First-principles data

r2SCAN gives the (10-11) surface of YScO2 (space group R-3m) a surface energy of 1.28 J/m². r2SCAN+rVV10 predicts that the (111) SmGaSb2 surface (space group C2221) has a surface energy of 0.88 J/m². r2SCAN gives HfSiO4 (space group I41/amd) a static dielectric constant of 11.6. In experiments on it, the static permittivity is 9.71 (powder, LCR meter at 1 MHz). r2SCAN+rVV10 predicts that Pb7Bi4Se13 (space group C2/m) has a net magnetic moment of 0.00 μB per atom. r2SCAN gives Dy2Ir2Zn (space group Immm) (remark: 4f moments left out) a net magnetic moment of 0.00 μB per atom. r2SCAN gives Lu3Pt4 (space group R-3) a density of 16.04 g/cm³, an energy above competing phases of -5 meV/atom, a cohesive energy of 6.43 eV/atom and a states at Fermi level of 0.33 per eV per atom. r2SCAN gives LiTiSi2O6 (space group C2/c) (remark: the magnetic order is undecided) a net magnetic moment of 0.10 μB per atom. HSE06 gives Sc15In32AlO72 (space group P3) a calculated band gap with spin-orbit coupling of 3.97 eV. r2SCAN gives Nb12InSn3 (space group Pmmm) a formation energy of -0.18 eV per atom. r2SCAN+rVV10 gives Y2Te5 (space group Cmcm) a formation energy of -1.21 eV per atom. r2SCAN gives Ti2Cr2C3 (space group C2/m) a largest atomic moment of 1.11 μB, a magnetisation of 0.00 T, a size of the spin polarisation at Fermi level of 0.00 % and a lead of parallel spins over the best other order of -30 meV per magnetic atom. the study of a defect in HSE06 (with r2SCAN's lattice and size correction) predicts that a Sr-on-Ba antisite (SrBa) in BaSrTi2O6 (space group I4mm) has a defect's donor level by HSE06, below the conduction-band bottom of 2.88 eV and a defect's deepest level by HSE06, from the nearer band edge of 0.51 eV. r2SCAN predicts that a neutral missing Ir atom (VIr) in FeIr3 (space group Pm-3m) (Ir-rich) has a formation energy of 1.81 eV. r2SCAN gives K2PdC2 (space group P-3m1) a net magnetic moment of 0.00 μB per atom. r2SCAN gives Ag2HgGeS4 (space group I-42m) an electronic permittivity by r2SCAN of 7.88. r2SCAN predicts that the (11-20) Sr9Ca17ZnO27 surface (space group R3m) has a surface energy of 1.44 J/m².